Calculated properties

## Ni₃S₄ in Fd3̄m, No. 227
r2SCAN+rVV10 results
magnetic moment: 0.04 μB/atom

## HfRh₃ in Pm3̄m, No. 221
r2SCAN+D3 results
magnetic moment: 0.00 μB/atom

## hcp Sc
r2SCAN+D4 results
magnetic moment: 0.68 μB/atom

## C15 ZrZn2 in Fd-3m
RPBE results
magnetic moment: 0.32 μB/atom
measured: saturation moment per atom 0.0567 μB (cubic Laves C15, extrapolated to zero temperature and zero field)

## Pb₂MnO₄ in P4̄2₁c, No. 114
RPBE results
remark: in its own antiferromagnetic order
magnetic moment: 0.00 μB/atom

## KV₄O₁₀ in Cmcm, No. 63
optB88-vdW results
remark: in its own antiferromagnetic order
magnetic moment: 0.00 μB/atom

## Fe₂(SeO₃)₃ in P6₃/m, No. 176
optB86b-vdW results
remark: in its own antiferromagnetic order
magnetic moment: 0.00 μB/atom

## hcp Co
rev-vdW-DF2 results
magnetic moment: 1.57 μB/atom
measured: saturation moment per atom 1.72 μB (single crystal, Magnetization curves down to 2.4 K)